Computed values

PBE predicts that AgCu3Ni2Sn2 (Amm2) (at a pressure of 12 GPa) has a volume of 13.6 Å3/atom.

MACE-MPA-0 (machine-learned potential) gives Ga3V3N8 (P-6) (+1.6% strain applied along the [11-20] axis) a volume of 13.4 Å3/atom.

MACE-MPA-0 (machine-learned potential) predicts that Zr3Ag (Pm-3m) has a volume of 21.3 Å3/atom. In the lab, Zr3Ag (P4/mmm) shows a volume of 20.78 Å³/atom (diffraction).

PET-OMAD-S (machine-learned potential) gives Co4HfZrSi4 (C2/m) ((100) in-plane biaxial strain of +2%) a volume of 13.4 Å3/atom.

rVV10 gives Cd3BN3 (P4/mmm) a volume of 14.0 Å3/atom.

RPBE predicts that hawleyite (cadmium(II) sulfide) (+1.5% strain applied along the [111] axis) has a volume of 27.3 Å3/atom. In experiments on unstrained CdS (F-43m), the volume is 24.81 Å³/atom (diffraction).

PBEsol gives LaZrAl8 (C2/m) a volume of 19.4 Å3/atom.

PBEsol predicts that calcium phosphide (P-3m1) (-2% strain applied along the [11-20] axis) has a volume of 25.5 Å3/atom.

EAM (force field) gives TaMo (Cmmm) ((100) in-plane biaxial strain of +1.5%) a volume of 16.9 Å3/atom.

PBEsol predicts that CrCoP (Pnma) has a volume of 10.7 Å3/atom.

PET-OMAD-S (machine-learned potential) gives AgCuPdSn (R3m) (at 6 GPa) a volume of 15.2 Å3/atom.

PBEsol predicts that VTaMoC3 (P3m1) has a volume of 10.0 Å3/atom.

PW91 gives Cd2STe (P-4m2) a volume of 30.3 Å3/atom.

PBE+rVV10L predicts that cubic barium tin oxide (Pm-3m) (-1.5% strain applied along the [110] axis) has a volume of 14.4 Å3/atom. As measured, unstrained BaSnO3 (Pm-3m) has a volume of 13.87 Å³/atom (diffraction).

PBE+D3(BJ) gives simple cubic germanium a volume of 19.2 Å3/atom. In the lab, Ge (Fd-3m) shows a volume of 22.64 Å³/atom (298 K, diffraction).

PBE+D3(BJ) predicts that Hf2ZrVSe8 (P-3m1) ((0001) in-plane biaxial strain of -2%) has a volume of 22.2 Å3/atom.